Simulation summary

crystal	space group	system	functional	remark	result	expt.
cubic Ni7O8	Fm-3m, no. 225	temperature: 300	Boltzmann equation in r2SCAN+U	without scattering by spins	average κ_lat (r2SCAN+U, 300 K) 17.46 W m-1 K-1; lattice thermal conductivity along the least conductive direction at 300 K (BTE, r2SCAN+U) 17.46 W m-1 K-1; ratio of κ_ph along the most conductive direction to that along the least conductive (300 K, Boltzmann equation, r²SCAN+U) 1.00	-
orthorhombic MoNbC	Fdd2, no. 43	(120) facet	DFT (r2SCAN)	-	vacuum work function 4.36 eV	-
Sc3IrZn2	P-3m1	-	DFT (r2SCAN)	-	photon-energy span of the hyperbolic band 0.00 eV; chroma C* 12; lightness L* 75; a* 2; b* value 11; minimum plasma energy over polarizations 2.92 eV	-
hexagonal indium monosulfide	P6_3/mmc, no. 194	-	rev-vdW-DF2	-	volume per atom 26.8 Å^3/atom	InS (Pnnm): volume = 23.29 Å³/atom (diffraction)
2H-MoS2	P63/mmc	-	hybrid DFT (HSE06)	-	N_v*K* (electrons, HSE06) 14.0; HSE06 electron effective mass along the lightest direction 0.46 m₀; HSE06 conduction-band effective mass in the heavy-mass direction 2.64 m₀; smallest HSE06-calculated vertical energy difference between the electron band and the next band near the CB edge 0.00 eV; assured N_v*K* for electrons (HSE06) 6.2; assured m*_DOS,e (HSE06) 2.17 m₀	-
β-tellurium trioxide	-	-	r2SCAN+rVV10	-	crystal density 6.42 g/cm^3; signed distance to the hull of all other phases (positive above) -74 meV per atom; cohesive energy of the solid 3.78 eV per atom	density = 5.07 g/cm³
rhombohedral InScSe2	R-3m, no. 166	-	r2SCAN+rVV10	-	modulus of elasticity in shear 28 GPa; Young modulus 71 GPa	-
trigonal PtMnSeO6	P-31c, no. 163	-	r2SCAN+U	-	calculated minimum direct band gap 2.30 eV	-
hexagonal zinc telluride	P6_3mc, no. 186	wavelength: 1550	at 1550 nm, r2SCAN carried to HSE06's gap by Miller's rule	-	highest phase-matchable effective SHG coefficient at 1550 nm 0.00 pm/V; phase-matched second-harmonic figure of merit d_eff²/n³ at a fundamental wavelength of 1550 nm 0.00 pm²/V²; Kurtz–Perry effective NLO coefficient d_KP at a fundamental wavelength of 1550 nm 28.68 pm/V; d_max at 1550 nm for E(2ω) ∥ E(ω) 57.01 pm/V	-
TlSc3N2	P63/mmc	-	DFT (r2SCAN)	-	E_form -1.59 eV per atom	-
monoclinic NbTi5C3	C2/m, no. 12	-	r2SCAN+rVV10	-	K_0 154 GPa	-
Ruddlesden–Popper Sn2Ba3O7	-	-	r2SCAN with the gap of HSE06, with independent particles	-	highest principal refractive index n_max (633 nm) 2.02	-
cubic ZnTi3	Pm-3m, no. 221	-	DFT (r2SCAN)	-	crystal density 5.38 g/cm^3; signed distance to the hull of all other phases (positive above) 22 meV per atom; cohesive energy of the solid 3.99 eV per atom; DOS(E_F) 0.91 per eV per atom	-
Cs3IO5	P4/nmm	(201) surface	DFT (r2SCAN)	perhaps lowered by a distortion	E_surf 0.32 J m⁻²	-
Sr2PtGa	R3m	-	optB86b-vdW	-	crystal density 5.57 g/cm^3; signed distance to the hull of all other phases (positive above) 40 meV per atom; DOS(E_F) 0.88 per eV per atom	-
tetragonal Cd4TeSe3	I-42m, no. 121	temperature: 300	derived from AMSET without the carriers' screening of phonons (r2SCAN's bands fitted to HSE06's, with spin-orbit coupling), and from the phonons' Boltzmann equation (r2SCAN+rVV10)	-	maximum n-type thermoelectric figure of merit at 300 K using the computed κ_L 0.0212	-
hexagonal Be2Hf	P6/mmm, no. 191	(10-11) facet	DFT (r2SCAN)	-	vacuum work function 3.92 eV	-
cubic AuSr2Sb	Fm-3m, no. 225	-	r2SCAN+rVV10	-	crystal density 6.82 g/cm^3; signed distance to the hull of all other phases (positive above) 16 meV per atom; cohesive energy of the solid 3.68 eV per atom	-
orthorhombic Al6Fe6Er	Immm, no. 71	-	DFT (r2SCAN)	4f moments left out; the magnetic order is undecided	highest magnetic moment on any atom 2.33 μB; μ_0M 0.77 T; magnitude of the spin polarisation of the Fermi-level density of states 0.00 %; magnetic energy difference ΔE = E_other − E_FM (lowest-energy other order) 4 meV per magnetic atom	-
monoclinic SiTeS	C2/m, no. 12	-	hybrid DFT (HSE06)	-	calculated minimum direct band gap 2.32 eV	-
CoB	Pnma	-	DFT (PBEsol)	-	E_form -0.48 eV per atom	-
orthorhombic InZnAsSe	Pmn2_1, no. 31	temperature: 300, mass of: In, mass: 25.0	Boltzmann equation in r2SCAN, with In's mass set to 25	-	relative coherence contribution to the lattice thermal conductivity at 300 K (BTE, r2SCAN, one element's mass changed) 0.74 %; 4-phonon to total scattering rate ratio τ_4ph⁻¹/τ_tot⁻¹ for heat-carrying modes with one element's mass rescaled (phonon BTE, r2SCAN, 300 K) 13.3 %; phonon mean free path at 50% cumulative lattice thermal conductivity at 300 K (BTE, r2SCAN, one element's mass changed) 140.4 nm; a-axis lattice thermal conductivity κ_lat at 300 K with mass substitution on one element (r2SCAN, phonon BTE) 11.02 W m-1 K-1; r2SCAN lattice thermal conductivity κ_lat in the b direction at 300 K from the Boltzmann transport equation with one element's mass altered 12.16 W m-1 K-1; phonon thermal conductivity in the c direction at 300 K from the BTE with r2SCAN force constants and one element assigned a different mass 10.63 W m-1 K-1	-
MgCdSi2As4	I-4	-	r2SCAN+rVV10	-	volume per atom 23.4 Å^3/atom	-
tetragonal Pb6DyNa	P4/mmm, no. 123	-	DFT (r2SCAN)	-	E_form -0.28 eV per atom	-